Simulation summary

Within r²SCAN, AgMnZnAsTe4 (space group I-4, #82) is found to have a volume of 32 Å³ per atom. TiW2Mo4Al (space group R-3m) (R-3m order with 100% unlike pairs) was studied in r²SCAN, where its volume equals 16 Å³ per atom. C2H8FNOGe (space group P-1, #2) (at 4.5 GPa) was studied in r²SCAN+rVV10, where its volume equals 8 Å³ per atom. ZnS (zinc sulphide) (space group P3m1, #156) ((11-20) in-plane biaxial strain of -1.6%) was studied in GGA-PBEsol, where its volume equals 19 Å³ per atom. In the lab, unstrained ZnS (10-layer polytype, P63mc) shows a volume of 19.76 Å³/atom (diffraction). Within optB88-vdW, SnSeTe (space group C2/m, #12) is found to have a volume of 30 Å³ per atom. Within SevenNet-l3i5 (machine-learned potential), ordered SnTe0.5Se0.5 (space group P-6m2, #187) is found to have a volume of 30 Å³ per atom. Within HSE06, Rh2ZnPdBi8 (space group I4/mmm) is found to have a volume of 26 Å³ per atom. Within r²SCAN, KBe4As3 (potassium beryllium arsenide) (space group P4/mmm, #123) is found to have a volume of 17 Å³ per atom. Within GGA-PBEsol, ordered CsSrP0.5As0.5 (space group P4mm, #99) ((001) in-plane biaxial strain of -1.5%) is found to have a volume of 38 Å³ per atom. Within r²SCAN, Zr4WN4 (zirconium tungsten nitride) (space group I4/m, #87) is found to have a volume of 13 Å³ per atom. ordered Sn0.75Si0.25SSe (space group P2/m, #10) ((100) in-plane biaxial strain of +0.75%) was studied in HSE06+D3, where its volume equals 24 Å³ per atom. Within PET-OMat-S (machine-learned potential), ordered Sr0.5Ca0.5CuAl3 (space group Amm2, #38) is found to have a volume of 20 Å³ per atom. the Ti-Nb-Co-Al compound Ti3NbCoAl5 (space group P4mm, #99) (-2% [001] uniaxial strain) was studied in r²SCAN, where its volume equals 15 Å³ per atom. the W-Co-Al compound WCo4Al5 (space group P4/mmm, #123) was studied in r²SCAN, where its volume equals 12 Å³ per atom. Within SevenNet-l3i5 (machine-learned potential), the Ni-Cu-In compound Ni2CuIn5 (space group Imm2, #44) is found to have a volume of 20 Å³ per atom. Within r²SCAN, Pb3MoO6 (lead molybdenum oxide) (space group C2/m, #12) ((001) in-plane biaxial strain of -3%) is found to have a volume of 15 Å³ per atom. Within HSE06, the Nb-W compound Nb7W (space group I4/mmm, #139) is found to have a volume of 18 Å³ per atom. MgCdZn5O7 (space group R3m) was studied in r²SCAN, where its volume equals 12 Å³ per atom. TiCoSi (titanium cobalt silicide) (space group Pnma, #62) ((001) in-plane biaxial strain of -0.8%) was studied in GGA-PBEsol, where its volume equals 13 Å³ per atom. Within GGA-PBEsol, CdBiSeS (space group R3m, #160) is found to have a volume of 24 Å³ per atom. Ga3Al2As5 (space group I-4m2) (+1% biaxial strain in the (001) plane) was studied in GFN1-xTB (tight binding), where its volume equals 23 Å³ per atom. Within HSE06, Mg6O5Se (space group C2/m, #12) is found to have a volume of 11 Å³ per atom. Within GGA-PBEsol, Ba4Ge (barium germanide) (space group I4/m, #87) is found to have a volume of 46 Å³ per atom. the Nb-Co-Ga compound NbCoGa (space group P-62m, #189) was studied in GGA-PBEsol, where its volume equals 14 Å³ per atom.